hexagonal PbZnBiCl (space group P$\bar{6}$m2) ((0001) biaxial strain, ε = -1%) was studied in rev-vdW-DF2, where its out-of-plane strain normal to (0001) equals 0.347 %. cubic MnCoTe (space group F$\bar{4}$3m) was studied in revPBE, where its magnetization M equals 1.33 μB/atom. monoclinic La$_{3}$Ga$_{2}$Al$_{2}$Cl (space group Cm) ([010] axis strained by +1.6%, remaining dimensions unchanged) was studied in MACE-MPA-0 (machine-learned potential), where its E$_{strained}$ − E$_{unstrained}$ equals 1.879 meV atom⁻¹ and its uniaxial normal stress (compression negative) equals 1.498 GPa. Within GW (G0W0@PBE), rhombohedral Li$_{4}$NCl (space group R$\bar{3}$m) ((0001) biaxial strain, ε = -3%) is found to have a calculated smallest valence-to-conduction band gap at the same k-point of 3.348 eV. Experimentally, PtGe (Pnma) has a formation enthalpy of -91 kJ/mol (by direct synthesis calorimetry). cubic PtGe (space group F$\bar{4}$3m) was studied in MACE-MPA-0 (machine-learned potential), where its ΔH$_{f}$ equals -0.22 eV/atom. Within mBJ, orthorhombic Si$_{2}$GeO$_{6}$ (space group C222) (remark: doubtful) is found to have a harmonic average of the effective mass of holes over crystal directions of 4.000 m_0. Within PBE, rhombohedral Ta$_{3}$Zr$_{2}$N$_{5}$ (space group R$\bar{3}$m) is found to have a ΔH$_{f}$ of -1.24 eV/atom. Sb2FeAlO6 (space group C2/m) was studied in PBE (remark: doubtful), where its magnetization M equals 0.24 μB/atom. Within WC, NaLiAu2Se2 (space group P4mm) (remark: without LO-TO splitting) is found to have a maximum zone-center phonon frequency (no LO-TO splitting) of 219 cm-1. Within PBEsol, monoclinic Hf$_{4}$AuCu (space group C2/m) is found to have an average DOS within approximately ±0.2 eV of the Fermi level of 0.493 states/eV per atom. Experimentally, InN (P63mc) at ambient pressure has a volume of 15.39 Å³/atom (diffraction). rock-salt InN (space group Fm$\bar{3}$m) (external pressure of 12 GPa) was studied in GFN1-xTB (tight binding), where its volume equals 13.2 Å³/atom. In experiments on unstrained BaTiO3 (tetragonal, P4mm), the smallest direct gap is 3.13 eV (single crystal, 298 K, from k^2 extrapolation, optical absorption edge). Within LDA, tetragonal BaTiO$_{3}$ (space group I4/m) ((001) biaxial strain, ε = -2%) is found to have a calculated smallest valence-to-conduction band gap at the same k-point of 2.605 eV. Within GFN1-xTB (tight binding), hexagonal-diamond Ge (space group P63/mmc) (-1% biaxial strain in the (0001) plane) is found to have an E$_{strained}$ − E$_{unstrained}$ of 2.315 meV atom⁻¹ and a mean in-plane normal stress in the tension-positive convention of -1.527 GPa. Within PBE, orthorhombic VCo$_{2}$NiSi$_{2}$ (space group Pmn2$_{1}$) (external pressure of 4 GPa) is found to have a volume of 11.5 Å³/atom. trigonal ordered WSe$_{0.5}$Te$_{1.5}$ (space group P3m1) (+2.4% axial strain in the [11$\bar{2}$0] direction) was studied in LDA, where its E$_{strained}$ − E$_{unstrained}$ equals 5.982 meV atom⁻¹ and its uniaxial normal stress (compression negative) equals 3.410 GPa. rhombohedral ordered Hf$_{0.8}$Zr$_{0.2}$N (space group R$\bar{3}$m) (external pressure of 5 GPa) was studied in PBEsol, where its cell length a equals 3.162 Å, its c equals 38.90 Å, its ρ$_{calc}$ equals 12.94 g/cm3, its average nearest-neighbour interatomic distance equals 2.229 Å, its distance from nitrogen to the closest atom in its first coordination shell equals 2.210 Å and its distance from nitrogen to the furthest atom in its first coordination sphere equals 2.276 Å. trigonal MgCdZn$_{2}$S$_{4}$ (space group P3m1) (+0.75% axial strain in the [11$\bar{2}$0] direction) was studied in PBE+D3(BJ), where its electron effective mass m* equals 0.18 m_0. In experiments on HfO2 (Fm-3m) at ambient pressure, the volume is 11.15 Å³/atom (diffraction). Within PBE, cubic HfO$_{2}$ (external pressure of 6 GPa) is found to have a volume of 10.8 Å³/atom. Within HSE06, orthorhombic AgH$_{2}$OCl (space group Cmcm) is found to have a calculated band gap of 3.29 eV. Within PBE, rock-salt MnO (space group Fm$\bar{3}$m) (remark: not the ground state) is found to have a magnetization M of 2.37 μB/atom. Within PBEsol, sillimanite (Al$_{2}$SiO$_{5}$) (space group Pnma) (-1% axial strain in the [001] direction) is found to have a harmonic average of the effective mass of holes over crystal directions of 2.422 m_0, an E$_{strained}$ − E$_{unstrained}$ of 0.793 meV atom⁻¹ and a uniaxial normal stress (compression negative) of -2.214 GPa. rhombohedral Rb$_{4}$PtPdF$_{12}$ (space group R$\bar{3}$m) ((0001) biaxial strain, ε = -1.6%) was studied in PBE, where its E$_{strained}$ − E$_{unstrained}$ equals 0.929 meV atom⁻¹ and its mean in-plane normal stress in the tension-positive convention equals -0.443 GPa. trigonal HfTiNbN$_{3}$ (space group P3m1) was studied in PBE, where its average DOS within approximately ±0.2 eV of the Fermi level equals 0.391 states/eV per atom. cubic Ni$_{4}$MnAl$_{3}$ (space group Im$\bar{3}$m) was studied in WC, where its magnetization M equals 0.49 μB/atom.